DFT results

ZnNi2Mg3 (Fd-3m, #227) by r2SCAN => mean atomic volume 15 Å³ per atom
Sn2O3 (P2_1/c, #14) by HSEsol => mean atomic volume 15 Å³ per atom
In4Se3S (Cm, #8) by r2SCAN+rVV10 => mean atomic volume 29 Å³ per atom
NbMo5 (Cmmm) by r2SCAN => mean atomic volume 16 Å³ per atom
ZnMg2Se2S (Cmc2_1, #36) by r2SCAN+rVV10 => mean atomic volume 24 Å³ per atom
NbRhGe (Pnma) by r2SCAN => mean atomic volume 15 Å³ per atom
SnHf3 (Cmcm, #63), ISPIN = 1 by r2SCAN => mean atomic volume 21 Å³ per atom
Au3Y4Ge (Amm2, #38) by r2SCAN => mean atomic volume 24 Å³ per atom
NbGaO4 (C2/m, #12) by HSE06 => mean atomic volume 12 Å³ per atom [expt.: NbGaO4 (C2): volume 12.59 Å³/atom (diffraction)]
NiNdCl (P-3m1, #164) by r2SCAN+rVV10 => mean atomic volume 24 Å³ per atom
Fe3AlSi2 (P6/mmm) by r2SCAN => mean atomic volume 13 Å³ per atom
Hg2AgBSe4 (I-4, #82) by r2SCAN+rVV10 => mean atomic volume 24 Å³ per atom